Computed values

- HfPtSi [Imm2]: MACE-MPA-0 (machine-learned potential) volume 16.8 Å³ per atom [experimental value: HfPtSi (Pnma): volume = 15.91 Å³/atom (diffraction)]